How well do first-principles methods describe Ta3O8 (Pmma)?

### Volume
| source | value | notes |
|---|---|---|
| r2SCANh | 13.34 Å³/atom | calculated |
| HSEsol | 13.17 Å³/atom | calculated |
| GGA-PBEsol | 13.42 Å³/atom | calculated |
| SevenNet-l3i5 (machine-learned potential) | 13.83 Å³/atom | calculated |
| r²SCAN | 13.44 Å³/atom | calculated |
| HSE | 13.39 Å³/atom | calculated |
| measured | 13.02 Å³/atom | diffraction |